DFT results

We ran PBEsol on the lithium silver antimonide Li₂AgSb (Amm2) and found that its V/N is 23.6 Å³ per atom. In experiments on Li2AgSb (F-43m), the volume is 17.83 Å³/atom (diffraction).
We ran MACE-MPA-0+D3(BJ) (machine-learned potential) on the magnesium zinc aluminum oxide MgZnAl₄O₈ (Amm2) and found that its V/N is 8.7 Å³ per atom.
We ran PBEsol on the silver indium antimonide AgIn₃Sb₃ (I4mm) (6 GPa) and found that its V/N is 22.5 Å³ per atom.
When the manganese chromium iron silicide Mn₃Cr₅Fe₃Si₅ (R3m) (biaxial ε_∥ = +1.5%, (0001) plane) is calculated with r2SCAN (remark: doubtful), the V/N is 12.3 Å³ per atom.
We ran r²SCAN+rVV10 on Cs₄Pd₂Te₃Se (Pm) and found that its V/N is 35.8 Å³ per atom.
We ran PET-OMAD-S (machine-learned potential) on intermetallic PdCuZn₄ (C2/m) and found that its V/N is 13.2 Å³ per atom.
When SrPdIn (P-62m) is calculated with MS0, the V/N is 24.8 Å³ per atom.
When intermetallic Ti₂TaNbCo₁₂ (P4/mmm) (under uniaxial strain of -1.6% in the [100] direction) is calculated with r2SCAN, the V/N is 11.3 Å³ per atom.
We ran PBEsol on Ni₂GeSi (P2₁) and found that its V/N is 11.9 Å³ per atom.
We ran MACE-MPA-0 (machine-learned potential) on SrCaBi6 (Cmmm) (Cmmm order) and found that its V/N is 32.2 Å³ per atom.
When 1T-NbSe2 (P-3m1) is calculated with vdW-DF3-opt2, the V/N is 21.5 Å³ per atom. When NbSe2 (P-6m2) is measured, the volume is 22.24 Å³/atom (diffraction).
When the cesium rubidium rhodium oxide Cs₂RbRhO₆ (Fm3̄m) (biaxial ε_∥ = +1%, (001) plane) is calculated with SevenNet-0 (machine-learned potential), the V/N is 21.7 Å³ per atom.
When intermetallic PtCu₃ (Pmm2) (under uniaxial strain of -1% in the [010] direction) is calculated with MEAM (force field) (remark: doubtful: it relaxed to a cell whose proportions differ from the given one's by over 8%), the V/N is 12.8 Å³ per atom.
When Mg2In4AlZnSn4 (I222) (-0.5% biaxial strain in the (010) plane) is calculated with PET-MAD-S 1.6 (machine-learned potential), the V/N is 24.5 Å³ per atom.
When rock salt CdTe (Fm3̄m) (under uniaxial strain of +0.8% in the [001] direction) is calculated with r2SCAN, the V/N is 28.3 Å³ per atom. Measurements on unstrained CdTe (F-43m) find a volume of 34.01 Å³/atom (diffraction).
We ran PET-OMat-S (machine-learned potential) on the tantalum niobium chromium nitride TaNb₂Cr₂N₅ (Imm2) (10 GPa) and found that its V/N is 9.8 Å³ per atom.